Simulation summary

C4 Nb1 Ti3 in P-43m was studied in PET-OMat-S (machine-learned potential), where its formation energy equals -0.17 eV per atom.
Within GGA-PBE, Co2 Pb1 Tb5 in I4/mcm is found to have a formation energy of -0.27 eV per atom.
Nb1 O4 W1 in Pmn21 was studied in r²SCAN (remark: doubtful: it includes the strain energy of another functional's geometry), where its formation energy equals -2.30 eV per atom.
ordered In0.625Ga0.375 in C2/m was studied in DFT-LDA, where its formation energy equals 0.07 eV per atom.
Within MACE-MPA-0 (machine-learned potential), As2 C1 Ge1 S5 in P3m1 (remark: doubtful: it includes the strain energy of another functional's geometry) is found to have a formation energy of 0.42 eV per atom.
Within PET-MAD-S 1.6 (machine-learned potential), Ag5 Cl2 P1 S4 in Amm2 is found to have a formation energy of -0.42 eV per atom.
Within MACE-MPA-0 (machine-learned potential), ZrTiN in Pmn21 is found to have a formation energy of -1.24 eV per atom.
ordered Al0.75In0.25N in Amm2 (chemically ordered, Imm2) was studied in GGA-PBE, where its formation energy equals -0.94 eV per atom.
Al1 As1 In7 P7 in Pm was studied in revTPSS (remark: doubtful: it includes the strain energy of another functional's geometry), where its formation energy equals -0.20 eV per atom.
Co1 Fe2 Ir3 Pt2 in Pmm2 was studied in PET-OMat-S (machine-learned potential), where its formation energy equals -0.06 eV per atom.
Within GGA-PBEsol, In2TeS in R-3m is found to have a formation energy of -0.34 eV per atom.
Within PET-OMat-S (machine-learned potential), TaNbN2 in Fdd2 is found to have a formation energy of -1.18 eV per atom.
Within GGA-PBEsol, B2 HfRu in Pm-3m is found to have a formation energy of -0.78 eV per atom. Experimentally, it has a formation enthalpy of -183.6 kJ/mol, or -0.9514 eV/atom (calorimetry).
Within revPBE, Zn2SbAsO7 in C2/m (remark: doubtful: it includes the strain energy of another functional's geometry) is found to have a formation energy of -1.12 eV per atom.
Cu2MgSiS4 in P-3m1 was studied in GGA-PBE, where its formation energy equals -0.37 eV per atom.
Within GGA-PBE, Br2 Cs1 I1 Pb1 in P4/mmm is found to have a formation energy of -1.30 eV per atom.
ordered Zr0.75Ti0.25O2 in Pmm2 was studied in r²SCAN (remark: doubtful: it includes the strain energy of another functional's geometry), where its formation energy equals -3.60 eV per atom.
InBPAs in Pmm2 was studied in PET-OMat-S (machine-learned potential), where its formation energy equals 0.13 eV per atom.
ordered Sc0.6In0.4N in R-3m was studied in PET-OMAD-S (machine-learned potential), where its formation energy equals -1.17 eV per atom.
Within r2SCAN+rVV10, Re1 S8 V2 W1 in Pmm2 (remark: doubtful: it includes the strain energy of another functional's geometry) is found to have a formation energy of -0.99 eV per atom.
Within GGA-PBEsol, As3 Sc2 Y1 in P4/mmm (remark: doubtful: it includes the strain energy of another functional's geometry) is found to have a formation energy of -1.43 eV per atom.
Within r²SCAN, S5 Ta2 in Pmmn (remark: doubtful: it includes the strain energy of another functional's geometry) is found to have a formation energy of -0.86 eV per atom.
cubic NbC was studied in GGA-PBE, where its formation energy equals -0.61 eV per atom. As measured, it has a formation enthalpy of -138.9 kJ/mol, or -0.7198 eV/atom (298 K).
Within DFT-LDA, CaHgAs in P63/mmc (remark: doubtful: it includes the strain energy of another functional's geometry) is found to have a formation energy of -0.61 eV per atom.
TaTe2 in P63/mmc was studied in vdW-DF-cx (remark: doubtful: it includes the strain energy of another functional's geometry), where its formation energy equals -0.32 eV per atom.
Within SevenNet-0 (machine-learned potential), Ce2 Cu1 S4 in I4/mmm is found to have a formation energy of -1.43 eV per atom.
Mo2 S1 Se7 W2 in P3m1 was studied in PET-OMAD-S (machine-learned potential) (remark: doubtful: it includes the strain energy of another functional's geometry), where its formation energy equals -0.69 eV per atom.
Within r2SCAN+D3(BJ), Al1 B5 N6 in Amm2 (remark: doubtful: it includes the strain energy of another functional's geometry) is found to have a formation energy of -1.16 eV per atom.
Co2 Fe3 Ni1 in P-3m1 was studied in PET-OMat-S (machine-learned potential), where its formation energy equals -0.01 eV per atom.
Within rev-vdW-DF2, SnZnO2 in Pmma is found to have a formation energy of -1.27 eV per atom.
HfSnO4 in P4/mmm was studied in r²SCAN, where its formation energy equals -2.70 eV per atom.
Within GGA-PBEsol, As2 Ga1 In2 P1 in Cm is found to have a formation energy of -0.23 eV per atom.